DFT results

CsSrZnCl5 (C2/c); r2SCAN+rVV10; volume: 33 Å^3/atom
BiMgCoO$_{5}$ (P2$_{1}$/c, monoclinic); r2SCAN+U; volume: 13 Å^3/atom
BaNbRhAs$_{2}$ (I-4m2, tetragonal); r²SCAN; volume: 23 Å^3/atom
VFeB (Cmcm); r²SCAN; volume: 10 Å^3/atom
C$_{33}$H$_{24}$N$_{4}$ (P1, triclinic); r2SCAN+rVV10; volume: 9 Å^3/atom
ScAu4Zn6 (P-6m2); r²SCAN; volume: 17 Å^3/atom
Tl$_{2}$MnCr$_{2}$Se$_{6}$ (C2/m, monoclinic); r²SCAN; volume: 25 Å^3/atom
C$_{14}$H$_{10}$N$_{2}$O (P2$_{1}$, monoclinic); r2SCAN+rVV10; volume: 10 Å^3/atom
Pd$_{4}$P (I4$_{1}$/a, tetragonal); r²SCAN; volume: 15 Å^3/atom
Y4Pt2Zn (R-3m); r²SCAN; volume: 24 Å^3/atom
FeCoAs (F-43m, cubic); r²SCAN; volume: 14 Å^3/atom
Y$_{3}$SbP (Pnma, orthorhombic); r2SCAN+rVV10; volume: 26 Å^3/atom
LiBa$_{2}$NpS$_{6}$ (C2/m, monoclinic); r2SCAN+rVV10; volume: 24 Å^3/atom
Sn$_{3}$Se$_{2}$S (Immm, orthorhombic); r2SCAN+rVV10; volume: 26 Å^3/atom
MgIn$_{2}$ (C2/m, monoclinic); r²SCAN; volume: 24 Å^3/atom
Ba$_{2}$ThCd$_{2}$Sb$_{4}$ (C2/m, monoclinic); r2SCAN+rVV10; volume: 33 Å^3/atom
Ce$_{2}$CoGe (P2$_{1}$/m, monoclinic); r²SCAN; volume: 22 Å^3/atom
BaPb2Cl6 (P-31m); r2SCAN+rVV10; volume: 34 Å^3/atom
YMgCu10 (Pmmm); r²SCAN; volume: 14 Å^3/atom
RbEuIrH6 (F-43m); r²SCAN; volume: 14 Å^3/atom
Ni8IrPt2 (P-1); r²SCAN; volume: 12 Å^3/atom
Zr$_{3}$O$_{3}$N$_{2}$ (Cmc2$_{1}$, orthorhombic); r²SCAN; volume: 14 Å^3/atom
TmOCl (R-3m, rhombohedral); r2SCAN+rVV10; volume: 18 Å^3/atom
Cs$_{2}$RbMgBr$_{5}$ (Immm, orthorhombic); r2SCAN+rVV10; volume: 38 Å^3/atom
PbPuCl$_{6}$ (R-3, rhombohedral); r2SCAN+rVV10; volume: 29 Å^3/atom
PbInBrF$_{2}$ (P2$_{1}$/m, monoclinic); r2SCAN+rVV10; volume: 24 Å^3/atom
MnFe$_{3}$Ni$_{6}$ (P2$_{1}$/m, monoclinic); r²SCAN; volume: 11 Å^3/atom
C$_{2}$H$_{18}$F$_{6}$N$_{8}$O$_{2}$Si (P-1, triclinic); r2SCAN+rVV10; volume: 8 Å^3/atom
Tl$_{4}$HfS$_{4}$ (P-1, triclinic); r2SCAN+rVV10; volume: 26 Å^3/atom [experiment: volume 26.25 Å³/atom (296 K, diffraction)]
Mn$_{2}$Pd$_{6}$Sb (C2/m, monoclinic); r²SCAN; volume: 16 Å^3/atom
Cs$_{2}$ThCl$_{8}$ (C2/m, monoclinic); r2SCAN+rVV10; volume: 35 Å^3/atom
Ba$_{2}$SnGe$_{2}$ (Cmmm, orthorhombic); r²SCAN; volume: 32 Å^3/atom